{"compound": "SiC", "space_group": "P3m1", "system": "-1% uniaxial strain along [1-100]", "experimental value": "unstrained SiC (R3m): volume = 10.33 Å³/atom (diffraction)", "method": "DFT (LDA)", "V/N [A^3/atom]": 10}
{"compound": "Mn2CuF6", "space_group": "P42/mnm", "method": "PBE+U", "E_form [eV/atom]": -2.6}